DFT results

## VNb₂TaO₈ (Cmm2, orthorhombic), (001) biaxial strain, ε = -0.5%
DFT (PBEsol) results
volume: 11.3 Å³/atom

## Ni3Zn3Sn2 (Pmm2), -2% uniaxial strain along [001]
DFT (PBE) results
lattice constant a: 4.396 Å
lattice constant b: 5.714 Å
lattice constant c: 4.801 Å
density: 8.394 g/cm³
mean distance to the nearest neighbour: 2.569 Å
shortest distance from Ni to its first shell of neighbours: 2.491 Å

## CdZn4SSe4 (R3m), -0.75% uniaxial strain along [0001]
DFT (PBE) results
mean transverse strain: 0.199 %

## hexagonal yttrium orthoaluminate
DFT (PBE) results
calculated smallest direct gap: 4.068 eV

## LaBiAl₂O₆ (P4₂/mcm, tetragonal), (001) biaxial strain, ε = -1%
r2SCAN meta-GGA results
strain normal to the (001) plane: 0.863 %

## KYCdN₂ (P-4m2, tetragonal)
DFT (PBEsol) results
volume: 21.8 Å³/atom

## Co15Al4 (P4/mmm), -3% biaxial strain in the (001) plane
SevenNet-l3i5 (machine-learned potential) results
volume: 11.5 Å³/atom

## ordered HgS₀.₅Te₀.₅ (P3m1, trigonal)
PBE+D3 results
remark: without LO-TO splitting
top optical phonon: 236 cm-1

## WS₂ (tungsten disulfide) (P-3m1, trigonal)
GFN1-xTB (tight binding) results
volume: 16.3 Å³/atom
measured: WS2 (R3m): volume 17.74 Å³/atom (diffraction)

## In₂Si₂O₇ (indium disilicate) (C2/m, monoclinic), at p = 6 GPa
rSCAN results
remark: doubtful
hole mass (harmonic mean over directions): 2.194 m_e

## WC-type niobium nitride, (10-10) biaxial strain, ε = -0.8%
DFT-LDA results
density of states within about 0.2 eV of the Fermi level: 0.124 states/eV per atom

## SiCO₄ (Cmmm, orthorhombic), at p = 5 GPa
HSE06@PBE results
calculated band gap: 4.16 eV

## WSSe (P-3m1, trigonal)
HSE06@PBE results
calculated band gap: 1.16 eV
measured: WSSe (P3m1): optical gap 1.89 eV (film, 1 layer, 4 K, reflectance contrast and photoluminescence)

## SnTeO₅ (Amm2, orthorhombic)
DFT (PBEsol) results
energy of formation: -1.03 eV/atom

## ZrSeTe (P3m1, trigonal), at p = 2 GPa
PBE+D3(BJ) results
lattice constant a: 3.738 Å
lattice constant c: 6.179 Å
density: 6.613 g/cm³
mean distance to the nearest neighbour: 2.730 Å
mean distance from the Zr site to its 6 nearest neighbours: 2.767 Å

## Zn₃SeTe₂ (P-3m1, trigonal)
DFT (PBEsol) results
volume: 21.2 Å³/atom

## Sr3Zr3In2C2 (P-4m2)
r2SCAN meta-GGA results
volume: 23.9 Å³/atom

## Fe₃Co₅ (Amm2, orthorhombic), (001) biaxial strain, ε = -2.4%
SevenNet-l3i5 (machine-learned potential) results
energy relative to the unstrained cell: 12.56 meV/atom
mean in-plane stress, positive in tension: -7.724 GPa

## ScBN₂ (Pmm2, orthorhombic)
r²SCAN+rVV10 results
mean electron mass: 0.52 m_e

## PtNiSi₂ (Pm, monoclinic), sheared by +4.5% between the [100] and [010] axes
PET-OMAD-S (machine-learned potential) results
energy relative to the unstrained cell: 7.461 meV/atom
shear stress: 3.933 GPa

## SnWO₅ (Pm, monoclinic), +1.5% biaxial strain in (001), no Poisson relaxation
HSE06@PBE results
calculated smallest direct gap: 2.720 eV

## InAu₇O₄ (C2/m, monoclinic), (100) biaxial strain, ε = +2%
DFT (PBE) results
remark: doubtful
lattice constant a: 6.979 Å
mean distance to the nearest neighbour: 2.112 Å
shortest distance from O to its first shell of neighbours: 2.065 Å
longest distance from O to its first shell of neighbours: 2.119 Å

## Nb3AsP2 (C2), -1.6% biaxial strain in the (001) plane
r2SCAN meta-GGA results
lattice constant a: 4.702 Å
lattice constant b: 11.36 Å
lattice constant c: 7.568 Å
density: 7.166 g/cm³
mean distance to the nearest neighbour: 2.514 Å
shortest distance from P to its first shell of neighbours: 2.494 Å

## Ga8As7P (P3m1), -2.4% biaxial strain in the (0001) plane, other dimensions held
PET-MAD-S 1.6+D3(BJ) (machine-learned potential) results
energy relative to the unstrained cell: 14.59 meV/atom
mean in-plane stress, positive in tension: -4.699 GPa